Calculated properties

Task: estimate the rVV10 result for rhombohedral Sr$_{3}$Bi$_{2}$O$_{4}$Te$_{2}$ (R$\bar{3}$m) (remark: without LO-TO splitting).
Answer: highest-frequency Γ mode without LO–TO splitting 386 cm^-1

Task: estimate the SevenNet-0 (machine-learned potential) result for tetragonal Mg-Sc-Fe compound MgSc$_{2}$Fe (P4/mmm) (biaxially strained by +1% in the (001) plane) (remark: without LO-TO splitting).
Answer: highest-frequency Γ mode without LO–TO splitting 196 cm^-1

Q: What does PET-OMat-S (machine-learned potential) give for cubic U-Ni compound UNi$_{5}$ (F$\bar{4}$3m) (biaxially strained by +3% in the (111) plane) (remark: without LO-TO splitting)?
A: The highest-frequency Γ mode without LO–TO splitting is 377 cm^-1.

Q: What does DFT (PBEsol) give for In2Ti2O7 (C2/m) (remark: without LO-TO splitting)?
A: The highest-frequency Γ mode without LO–TO splitting is 865 cm^-1.

Q: What does PET-OMat-S (machine-learned potential) give for tetragonal Ti$_{2}$MnRh$_{2}$AuGa$_{2}$ (P$\bar{4}$m2) (remark: without LO-TO splitting)?
A: The highest-frequency Γ mode without LO–TO splitting is 286 cm^-1.

Q: What does HSE06+D3(BJ) give for monoclinic C$_{10}$H$_{6}$Tl$_{2}$F$_{4}$N$_{4}$ (C2/m) (P = 1 GPa) (remark: without LO-TO splitting)?
A: The highest-frequency Γ mode without LO–TO splitting is 3344 cm^-1.

Q: What does PET-OMat-S (machine-learned potential) give for tetragonal Mn-Au-Ni compound MnAu$_{9}$Ni$_{2}$ (P4/mmm) (remark: without LO-TO splitting)?
A: The highest-frequency Γ mode without LO–TO splitting is 158 cm^-1.

Q: What does MACE-MPA-0 (machine-learned potential) give for triclinic aluminum gold oxide Al$_{3}$AuO$_{6}$ (P$\bar{1}$) (remark: without LO-TO splitting)?
A: The highest-frequency Γ mode without LO–TO splitting is 737 cm^-1.

Q: What does PET-OMat-S+D3(BJ) (machine-learned potential) give for trigonal Cd$_{3}$Mg$_{3}$SSe$_{5}$ (P3m1) (remark: without LO-TO splitting)?
A: The highest-frequency Γ mode without LO–TO splitting is 320 cm^-1.

Task: estimate the PET-OMAD-S (machine-learned potential) result for tetragonal vanadium tungsten carbide VW$_{4}$C$_{3}$ (I4/mcm) (remark: without LO-TO splitting).
Answer: highest-frequency Γ mode without LO–TO splitting 686 cm^-1

Task: estimate the rVV10 result for triclinic C$_{12}$H$_{12}$N$_{2}$Te$_{2}$ (P$\bar{1}$) (P = 6 GPa) (remark: doubtful: the cell isn't fully relaxed; without LO-TO splitting).
Answer: highest-frequency Γ mode without LO–TO splitting 3222 cm^-1

Task: estimate the DFT (PBEsol) result for orthorhombic iridium boride IrB$_{2}$ (Pmmn) (remark: without LO-TO splitting).
Answer: highest-frequency Γ mode without LO–TO splitting 748 cm^-1

Q: What does PET-OMat-S (machine-learned potential) give for orthorhombic Pb$_{4}$SSe$_{3}$ (Cmmm) (remark: without LO-TO splitting)?
A: The highest-frequency Γ mode without LO–TO splitting is 169 cm^-1.

Task: estimate the PET-OMat-S (machine-learned potential) result for tetragonal Mn-Ir compound MnIr$_{8}$ (I4/mmm) (remark: without LO-TO splitting).
Answer: highest-frequency Γ mode without LO–TO splitting 204 cm^-1

Q: What does MACE-MPA-0 (machine-learned potential) give for cubic BaSrLaRuO$_{6}$ (F$\bar{4}$3m) (remark: not the ground state; without LO-TO splitting)?
A: The highest-frequency Γ mode without LO–TO splitting is 753 cm^-1.

Task: estimate the PET-OMat-S (machine-learned potential) result for Hf2CoIn (P4/mmm) (remark: without LO-TO splitting).
Answer: highest-frequency Γ mode without LO–TO splitting 161 cm^-1

Task: estimate the Stillinger-Weber (force field) result for orthorhombic Hg$_{6}$Se$_{4}$TeS (C222) (remark: without LO-TO splitting).
Answer: highest-frequency Γ mode without LO–TO splitting 327 cm^-1

Task: estimate the optPBE-vdW result for beta-InSe (P6$_{3}$/mmc) (remark: without LO-TO splitting).
Answer: highest-frequency Γ mode without LO–TO splitting 213 cm^-1
Experiment gives it a highest zone-centre phonon of 227 cm⁻¹ (micro-Raman at room temperature).

Task: estimate the PET-MAD-S 1.6 (machine-learned potential) result for orthorhombic Cs$_{2}$TiF$_{2}$Br$_{2}$Cl$_{2}$ (Fmmm) (remark: without LO-TO splitting).
Answer: highest-frequency Γ mode without LO–TO splitting 648 cm^-1

Task: estimate the DFT (PBEsol) result for hexagonal PdTe (remark: without LO-TO splitting).
Answer: highest-frequency Γ mode without LO–TO splitting 185 cm^-1

Q: What does DFT (PBEsol) give for Y3ZnN (P4/mmm) (remark: without LO-TO splitting)?
A: The highest-frequency Γ mode without LO–TO splitting is 338 cm^-1.

Q: What does DFT (PBEsol) give for cubic lanthanum manganese oxide LaMn$_{3}$O$_{4}$ (Pm$\bar{3}$n) (remark: without LO-TO splitting)?
A: The highest-frequency Γ mode without LO–TO splitting is 513 cm^-1.

Task: estimate the PET-OMat-S (machine-learned potential) result for trigonal Ni-Ru-Al compound NiRu$_{4}$Al$_{5}$ (P3m1) (remark: without LO-TO splitting).
Answer: highest-frequency Γ mode without LO–TO splitting 358 cm^-1

Task: estimate the PET-OMAD-S (machine-learned potential) result for BaSrHgPb (F-43m) (remark: without LO-TO splitting).
Answer: highest-frequency Γ mode without LO–TO splitting 95 cm^-1